GGA-PBEsol predicts that N$_{\mathrm{O}}$ in orthorhombic O1 Si1 Ti3 (space group #63) (1 in 6) has an average DOS within approximately ±0.4 eV of the Fermi level of 0.533 states/eV per atom. r²SCAN gives Y$_{\mathrm{Hf}}$ in monoclinic Al5 Cr2 Hf1 (space group #12) (1 in 4) an average DOS within approximately ±0.4 eV of the Fermi level of 0.387 states/eV per atom, a spin polarization ratio near the Fermi energy of -10.77 %, a total spin moment per cell of 26.09 μB and a largest on-site spin moment of 3.280 μB. OFR2 predicts that orthorhombic Ba1 Co3 O5 Sr1 (space group #44) has an average DOS within approximately ±0.4 eV of the Fermi level of 0.647 states/eV per atom, a spin polarization ratio near the Fermi energy of -56.65 % and a largest on-site spin moment of 2.240 μB. r2SCAN+SOC predicts that Bi$_{\mathrm{Ge}}$ (site 1 of 4) in trigonal C3 Ge4 Si5 (space group #156) (1 in 12) has an average DOS within approximately ±0.4 eV of the Fermi level of 0.112 states/eV per atom. optB88-vdW predicts that cubic Ca3 Ge4 Ir4 (space group #217) has an average DOS within approximately ±0.4 eV of the Fermi level of 0.422 states/eV per atom. LDA gives cubic La7 Mg1 (space group #225) an average DOS within approximately ±0.4 eV of the Fermi level of 1.225 states/eV per atom. r²SCAN gives Br$_{\mathrm{Te}}$ (6-fold site) in hexagonal Nb3 Te4 (space group #176) (1 in 16) an average DOS within approximately ±0.4 eV of the Fermi level of 0.387 states/eV per atom. GGA-PBEsol gives rhombohedral C1 Ge2 Si7 (space group #160) (remark: doubtful: it relaxed to a cell whose proportions differ from the given one's by over 8%) an average DOS within approximately ±0.4 eV of the Fermi level of 0.103 states/eV per atom. r²SCAN gives V$_{\mathrm{Ge}}^{0}$ (site 4 of 8) in orthorhombic Fe1 Ge8 Y4 (space group #25) (26-atom cell) an average DOS within approximately ±0.4 eV of the Fermi level of 0.419 states/eV per atom, a spin polarization ratio near the Fermi energy of -8.17 %, a total spin moment per cell of 5.215 μB and a largest on-site spin moment of 2.578 μB. HSE gives Ag$_{\mathrm{Cu}}$ in orthorhombic Cu1 Ga2 Sc1 (space group #63) (1 in 8) an average DOS within approximately ±0.4 eV of the Fermi level of 0.309 states/eV per atom. r²SCAN predicts that Ag$_{\mathrm{Fe}}$ in ferrite (Fe) (1 in 32) has an average DOS within approximately ±0.4 eV of the Fermi level of 0.707 states/eV per atom, a spin polarization ratio near the Fermi energy of -62.78 % and a largest on-site spin moment of 2.770 μB. r2SCAN+SOC predicts that Bi$_{\mathrm{Ge}}$ in tetragonal Ge1 S2 Si1 Y4 (space group #119) (1 in 4) has an average DOS within approximately ±0.4 eV of the Fermi level of 0.159 states/eV per atom. AM05 predicts that Y$_{\mathrm{Pd}}^{0}$ in hexagonal Al1 Pd2 Y1 (space group #194) (32-atom cell) has an average DOS within approximately ±0.4 eV of the Fermi level of 0.565 states/eV per atom. LDA gives B substituting for N in Zr2InN (space group P63/mmc) (1 in 8) an average DOS within approximately ±0.4 eV of the Fermi level of 0.394 states/eV per atom. r2SCAN+D3(BJ)-ATM predicts that a neutral Rh-on-Ga antisite in RhPdZnGa (space group P4mm) (32-atom cell) has an average DOS within approximately ±0.4 eV of the Fermi level of 0.338 states/eV per atom. HSE12s predicts that Rh$_{\mathrm{Mn}}^{0}$ in tetragonal Hf2 Mn1 Rh1 (space group #123) (32-atom cell) has an average DOS within approximately ±0.4 eV of the Fermi level of 0.297 states/eV per atom. HSE gives In$_{\mathrm{Si}}$ in monoclinic Ba3 Ga2 Si2 (space group #12) (1 in 10) an average DOS within approximately ±0.4 eV of the Fermi level of 0.331 states/eV per atom. GGA-PBEsol gives V$_{\mathrm{Al}}^{0}$ in cubic Al1 Fe1 Mn2 (space group #216) (32-atom cell) (remark: doubtful) an average DOS within approximately ±0.4 eV of the Fermi level of 1.005 states/eV per atom and a spin polarization ratio near the Fermi energy of 29.74 %. GGA-PBEsol gives AgPS (space group Pnma) an average DOS within approximately ±0.4 eV of the Fermi level of 0.072 states/eV per atom, a Voigt–Reuss–Hill shear modulus of 21.00 GPa, a Hill Young's modulus E$_{H}$ of 57.00 GPa, a Poisson's ratio (Voigt–Reuss–Hill average) of 0.357, a polycrystalline longitudinal elastic wave velocity v$_{l}$ of 4.480 km s⁻¹ and a shear sound speed (polycrystalline) of 2.111 km s⁻¹. HSE gives Hf$_{\mathrm{i}}^{0}$ in tetragonal Bi3 Cu1 Hf2 (space group #115) (24-atom cell) an average DOS within approximately ±0.4 eV of the Fermi level of 0.434 states/eV per atom. HSE gives tetragonal Ga1 Hf1 Rh6 (space group #123) an average DOS within approximately ±0.4 eV of the Fermi level of 0.514 states/eV per atom. r2SCAN+D3(BJ)-ATM+SOC gives orthorhombic In3 Mg1 Sc4 (space group #51) an average DOS within approximately ±0.4 eV of the Fermi level of 0.735 states/eV per atom. mBEEF gives L10 NiFe an average DOS within approximately ±0.4 eV of the Fermi level of 0.592 states/eV per atom, a spin polarization ratio near the Fermi energy of -55.65 % and a largest on-site spin moment of 2.833 μB. Experiment gives NiFe (alloy, Fm-3m) an ordered moment of 2.6 μB (for Fe, neutron diffuse scattering). r²SCAN predicts that hexagonal In3 Ir1 La3 Sn2 (space group #189) has an average DOS within approximately ±0.4 eV of the Fermi level of 0.373 states/eV per atom. HSE gives tetragonal Nb4 Pd5 (space group #139) an average DOS within approximately ±0.4 eV of the Fermi level of 0.576 states/eV per atom. vdW-DF2 gives In substituting for Ge (next to 1 Ni, 3 Ru and 5 Ti) in Ti2RuNiGe2 (space group Pmn21) (1 in 8) an average DOS within approximately ±0.4 eV of the Fermi level of 0.724 states/eV per atom. GGA-PBEsol gives Ca5Ge3 (space group I4/mcm) an average DOS within approximately ±0.4 eV of the Fermi level of 0.536 states/eV per atom. GAM predicts that Lu$_{\mathrm{i}}^{0}$ in tetragonal Lu1 Pt2 Si2 (space group #129) (30-atom cell) has an average DOS within approximately ±0.4 eV of the Fermi level of 0.349 states/eV per atom. HISS predicts that V$_{\mathrm{In}}^{0}$ in tetragonal ordered TiIn$_{0.5}$Ga$_{0.5}$ (space group #123) (32-atom cell) has an average DOS within approximately ±0.4 eV of the Fermi level of 0.498 states/eV per atom. GGA-PBEsol predicts that Ga$_{\mathrm{Hf}}^{0}$ (site 2 of 2) in hexagonal C2 Cu1 Ga1 Hf4 (space group #187) (32-atom cell) has an average DOS within approximately ±0.4 eV of the Fermi level of 0.446 states/eV per atom. optB88-vdW predicts that Te$_{\mathrm{P}}$ in hexagonal As1 Hf1 P1 Ti1 (space group #186) (1 in 8) has an average DOS within approximately ±0.4 eV of the Fermi level of 0.400 states/eV per atom. AM05 predicts that V$_{\mathrm{Ti}}^{0}$ (next to 2 Ge, 3 Si and 10 Ti) in orthorhombic ordered Ti$_{5}$Ge$_{1.5}$Si$_{1.5}$ (space group #38) (32-atom cell) has an average DOS within approximately ±0.4 eV of the Fermi level of 0.746 states/eV per atom.